Simulation summary

1. orthorhombic GeO₈Si₂Sn [Imm2]: GGA-PBEsol volume 9.3 Å^3/atom
2. Bi2MnAlO6 [P4/mmm], at 8 GPa: GGA-PBEsol volume 10.5 Å^3/atom
3. cubic elemental iron [Fm3̄m]: PET-OMat-S (machine-learned potential) volume 10.3 Å^3/atom; vs observed: Fe (Im-3m): volume = 11.78 Å³/atom (diffraction)
4. monoclinic GeSiSn₂ [Cm]: PET-MAD-S 1.6 (machine-learned potential) volume 22.7 Å^3/atom
5. β-plumbous oxide: CHGNet 0.3.0+D3(BJ) (machine-learned potential) volume 18.9 Å^3/atom; vs observed: volume = 19.30 Å³/atom (diffraction)
6. rhombohedral bismuth cobaltate [R3c]: MACE-MPA-0 (machine-learned potential) volume 12.6 Å^3/atom
7. monoclinic NbO₄W [P2₁/c]: GGA-PBE volume 10.7 Å^3/atom
8. monoclinic BiSbSeTe₂ [C2/m], C2/m order with 67% unlike pairs: PBE+D3 volume 32.3 Å^3/atom
9. cubic rubidium fluosilicate [Fm3̄m], +0.5% uniaxial strain along [001]: PET-OMAD-S (machine-learned potential) volume 16.7 Å^3/atom
10. trigonal Mg₃S₂Se [P3m1]: GGA-PBEsol volume 23.7 Å^3/atom
11. zinc-blende copper monobromide: GGA-PBE volume 23.4 Å^3/atom; vs observed: volume = 23.09 Å³/atom (diffraction)
12. orthorhombic Au₂Se₄SnZn [Aem2]: GGA-PBEsol volume 25.6 Å^3/atom
13. monoclinic PtS₄V [P2/m]: PBE+D3(BJ) volume 17.4 Å^3/atom
14. hexagonal Cu₂OSe [P6̄m2]: GGA-PBE volume 13.2 Å^3/atom
15. cementite (Fe3C) [Pnma], +1% uniaxial strain along [001]: GGA-PBE volume 9.6 Å^3/atom; vs observed: unstrained Fe3C (Pnma): volume = 9.66 Å³/atom (20 K, diffraction)
16. CuPt-ordered AsGa₂Sb [R3m], +1.5% uniaxial strain along [0001]: r²SCAN volume 26.1 Å^3/atom
17. MgZnO2 [P3m1], +1% uniaxial strain along [0001]: GGA-PBEsol volume 11.9 Å^3/atom
18. monoclinic FeMnO₂ [C2/m]: MACE-MPA-0 (machine-learned potential) volume 11.3 Å^3/atom
19. vacancy-ordered double perovskite cesium hexachlorotungstate(IV): PET-OMat-S (machine-learned potential) volume 33.1 Å^3/atom; vs observed: volume = 29.87 Å³/atom (293 K, diffraction)
20. tetragonal perovskite O₃PbV, +0.8% biaxial strain in the (110) plane: PET-OMat-S (machine-learned potential) volume 14.8 Å^3/atom; vs observed: unstrained O3PbV (P4mm): volume = 13.53 Å³/atom (300 K, diffraction)
21. cubic double perovskite Ba₂CaMoO₆: GGA-PBEsol volume 14.6 Å^3/atom; vs observed: volume = 14.71 Å³/atom (diffraction)
22. MoWSe4 [P-6m2]: DFT-LDA volume 19.5 Å^3/atom
23. orthorhombic lead zirconate titanate 50/50 [Pmm2]: r²SCAN volume 13.8 Å^3/atom
24. CInNb₂ MAX phase [P6₃/mmc]: r²SCAN volume 15.8 Å^3/atom
25. monoclinic MoPtSe₂Te₂ [Pm]: rev-vdW-DF2 volume 23.6 Å^3/atom
26. hexagonal Ag₂Bi [P6/mmm]: GGA-PBEsol volume 21.3 Å^3/atom
27. GeZrO4 [Pc]: MACE-MPA-0 (machine-learned potential) volume 11.0 Å^3/atom; vs observed: GeZrO4 (I41/a): volume = 10.41 Å³/atom (diffraction)
28. rhombohedral Si₇Sn [R3]: PET-OMat-S (machine-learned potential) volume 19.9 Å^3/atom
29. hexagonal FSbSn [P6̄m2], at 8 GPa: PBE+D3(BJ) volume 18.6 Å^3/atom
30. TiMo3N4 [P-6m2], -1.6% uniaxial strain along [11-20]: GGA-PBEsol volume 9.6 Å^3/atom
31. Ge3Si3N8 [Imm2], +2% biaxial strain in the (001) plane: r²SCAN volume 9.3 Å^3/atom
32. tetragonal Pb₃S₄Sn [P4/mmm], +2.4% biaxial strain in the (110) plane: optB88-vdW volume 27.6 Å^3/atom